Simulation summary

In the lab, MgSiO3 (R-3) shows a volume of 8.75 Å³/atom (diffraction). According to hybrid DFT (HSE06), akimotoite (MgSiO3) (space group R-3) has a volume of 8.7 Å³ per atom.